Simulation summary

formula & space group & case & method & remark & highest-frequency Γ mode without LO–TO splitting [cm-1] & lab value \\
\hline
O$_{8}$ScSi$_{2}$Ta & I-4m2, no. 119 & (110) in-plane biaxial strain of +1.5% & DFT (PBEsol) & without LO-TO splitting & 1007 & - \\
lithium peroxide & P4$_{2}$/mmc, no. 131 & - & PET-OMAD-S (machine-learned potential) & without LO-TO splitting & 627 & LiO (P63/mmc): highest zone-centre phonon = 790 cm⁻¹ (powder, Raman) \\
CaP$_{2}$Zn$_{2}$ & P-3m1, no. 164 & ε_[0001] = -2%, uniaxial & DFT (PBEsol) & without LO-TO splitting & 305 & - \\
ordered Sn$_{0.5}$Si$_{0.5}$O$_{2}$ & Cmmm, no. 65 & biaxially strained by -4.5% in the (100) plane, cell otherwise fixed & DFT (PBE) & without LO-TO splitting & 918 & - \\
Sc2InGaO6 & P-3m1 & - & MACE-MPA-0+D3(BJ) (machine-learned potential) & without LO-TO splitting & 610 & - \\
ordered In$_{0.5}$Ga$_{0.5}$Te & R3m, no. 160 & - & SevenNet-l3i5+D3(BJ) (machine-learned potential) & without LO-TO splitting & 228 & - \\
InSbSe$_{2}$Te & R3m, no. 160 & - & SevenNet-l3i5+D3(BJ) (machine-learned potential) & without LO-TO splitting & 189 & - \\
IrMoSi & F-43m, no. 216 & - & MACE-MPA-0 (machine-learned potential) & without LO-TO splitting & 270 & - \\
HfPtS4 & P2/m & -1.2% biaxial strain in the (100) plane & SevenNet-0+D3(BJ) (machine-learned potential) & without LO-TO splitting & 343 & - \\
Al$_{2}$B$_{2}$GaN$_{5}$ & R3m, no. 160 & - & DFT (PBEsol) & without LO-TO splitting & 1171 & - \\
rock-salt TiN & Fm-3m & - & vdW-DF-C09 & without LO-TO splitting & 542 & - \\
Au$_{3}$CsO$_{2}$ & P-3m1, no. 164 & - & DFT (PBE) & doubtful; without LO-TO splitting & 528 & - \\
GeNi$_{2}$Zn & Fm-3m, no. 225 & 1.5 GPa & r2SCAN meta-GGA & without LO-TO splitting & 223 & - \\
wurtzite gallium arsenide & - & ε_[11-20] = -2.25%, uniaxial & bond-order (force field) & without LO-TO splitting & 314 & GaAs (P63mc): highest zone-centre phonon = 267 cm⁻¹ (nanostructure, Raman scattering at room temperature) \\
hcp copper & - & (11-20) in-plane biaxial strain of -2.4% & ADP (force field) & without LO-TO splitting & 288 & - \\
Al$_{2}$FeLaO$_{6}$ & P4/mmm, no. 123 & - & SevenNet-0 (machine-learned potential) & not the ground state; without LO-TO splitting & 935 & - \\